Computed values

Nb3AlB5 in P-62m by DFT (LDA) -> formation energy -0.47 eV per atom
tetragonal LuPt2Au in No. 119 by DFT (r2SCAN) -> formation energy -0.94 eV per atom
tetragonal CsNaMoSe4 in No. 82 by r²SCAN+rVV10 -> formation energy -0.86 eV per atom
orthorhombic CaAlO(BO3) in No. 37 by DFT (r2SCAN) -> formation energy -3.14 eV per atom
tetragonal LaYO2I2 in No. 99 by r²SCAN+D4 -> formation energy -3.05 eV per atom
rhombohedral Na2Li2BaP2 in No. 166 by r²SCAN+rVV10 -> formation energy -0.82 eV per atom
tetragonal KIrPbH6 in No. 129 by DFT (r2SCAN) -> formation energy -0.24 eV per atom
orthorhombic LiLaGeSe4 in No. 40 by r²SCAN+rVV10 -> formation energy -1.32 eV per atom
orthorhombic W(PO4)N in No. 36 by DFT (PBEsol) -> formation energy -1.84 eV per atom
TlIF in C2/m by rev-vdW-DF2 -> formation energy -1.16 eV per atom
tetragonal NaBa2BiO in No. 123 by r²SCAN+rVV10 -> formation energy -1.70 eV per atom
monoclinic KTlTe3 in No. 9 by r²SCAN+rVV10 -> formation energy -0.53 eV per atom
cubic Fe2CoRh in No. 225 by DFT (PBE) -> formation energy -0.02 eV per atom
monoclinic CsAu2F7 in No. 9 by DFT (LDA) -> formation energy -1.59 eV per atom
rhombohedral LuAl3O6 in No. 146 by DFT (r2SCAN) -> formation energy -3.36 eV per atom
CrB-type ScGa by DFT (PBEsol) -> formation energy -0.64 eV per atom
trigonal MgSb2O6 in No. 162 by r²SCAN+rVV10 -> formation energy -1.95 eV per atom; vs measured: MgSb2O6 (bystromite (tetragonal), P42/mnm): formation enthalpy -2.007 eV/atom (powder, 298.15 K, high-temperature oxide melt solution calorimetry)
ScTaN2 in P63/mmc by DFT (r2SCAN) -> formation energy -1.87 eV per atom
monoclinic ordered Ta0.5Nb0.5S3 in No. 6 by DFT (PBE) -> formation energy -0.78 eV per atom
tetragonal ZnSnAs2 in No. 115 by DFT (r2SCAN) -> formation energy -0.26 eV per atom; vs measured: ZnSnAs2 (I-42d): formation enthalpy -58.6 kJ/mol
rhombohedral Rb3Au3As2 in No. 166 by DFT (r2SCAN) -> formation energy -0.58 eV per atom
rhombohedral Na3InCl4 in No. 160 by DFT (r2SCAN) -> formation energy -1.73 eV per atom
PbInSeBr in R3m by r²SCAN+rVV10 -> formation energy -0.66 eV per atom
ZnNH in P4/nmm by rev-vdW-DF2 -> formation energy -0.13 eV per atom
cubic NaMgCoH6 in No. 216 by DFT (PBEsol) -> formation energy -0.30 eV per atom
cubic ScNiSn in No. 216 by DFT (r2SCAN) -> formation energy -0.65 eV per atom
tetragonal LaPaN2Se in No. 99 by r²SCAN+rVV10 -> formation energy -2.06 eV per atom
Ti5Se8 in C2/m by r²SCAN+D4 -> formation energy -1.37 eV per atom
tetragonal Ba3CaTi4O12 in No. 99 by DFT (r2SCAN) -> formation energy -3.39 eV per atom
trigonal CuScTe2 in No. 156 by r²SCAN+rVV10 -> formation energy -0.89 eV per atom
cubic BaSb3Te4 in No. 221 by DFT (PBEsol) -> formation energy -0.34 eV per atom
cubic NbNiIn in No. 216 by r²SCAN+rVV10 -> formation energy -0.18 eV per atom